First-principles data

Within HSE12s, Ti4AlC2S (P-6m2, hexagonal) is found to have a calculated bandgap energy of 0.00 eV.
Ru2PdAl3 (Cmmm, orthorhombic) was studied in r2SCAN, where its volumetric mass density equals 8.020 g/cc, its mean nearest-neighbour distance equals 2.563 Å, its lattice parameter a equals 4.191 Å, its lattice constant b equals 12.63 Å, its c-axis length equals 3.046 Å and its mean distance d_avg of the 14 nearest atoms from the Pd site equals 2.776 Å.
LiCd2GaTe4 (I-42m, tetragonal) (at 3 gigapascals) was studied in PBEsol, where its lowest optical phonon frequency at Γ (imaginary shown as negative) equals 29.31 cm-1, its ⟨ε∞⟩ equals 8.113 and its directionally averaged long-wavelength refractive index equals 2.848.
Hf2In2N (R-3m) was studied in PBEsol, where its E_form equals -0.88 eV/atom.
K3Bi3Te2SSe3 (Cm) was studied in PET-MAD-S 1.6 (machine-learned potential), where its B0 equals 30 GPa.
Within HSEsol, Hf3TaCN3 (Pmmm, orthorhombic) is found to have a volume of 11.3 Å^3/atom.
TiIr2Al (Fm-3m, cubic) (using the TiCo2Al cell parameters) was studied in PET-OMat-S (machine-learned potential) (remark: without LO-TO splitting), where its maximum zone-center phonon frequency (no LO-TO splitting) equals 405 cm-1.
SnTiSSe3 (P3m1, trigonal) was studied in r2SCAN+D3(BJ) (remark: without LO-TO splitting), where its maximum zone-center phonon frequency (no LO-TO splitting) equals 342 cm-1.
AlGa3P2Bi2 (C2) was studied in MS2 (remark: doubtful: it includes the strain energy of another functional's geometry), where its E_mix (ref. Al2PBi and Ga2PBi, both I-42d) equals 1.605 meV per atom.
GaAl3P2As2 (Pmm2, orthorhombic) (at 3 gigapascals) was studied in PBEsol, where its volume equals 20.8 Å^3/atom.
BaSbO3 (R-3, rhombohedral) was studied in evGW@r2SCAN, where its calculated Eg^dir equals 3.174 eV. In the lab, BaSbO3 (breathing-distorted cubic perovskite, Fm-3m) shows a smallest direct gap of 2.54 eV (powder, 300 K, diffuse reflectance spectroscopy).
Within r2SCAN, AuAg3In2 (Pm, monoclinic) is found to have a lattice parameter a of 5.024 Å, a lattice constant b of 3.212 Å, a c-axis length of 7.328 Å, a volumetric mass density of 10.87 g/cc, a mean nearest-neighbour distance of 2.898 Å and a β angle of the conventional unit cell of 104.2 degrees.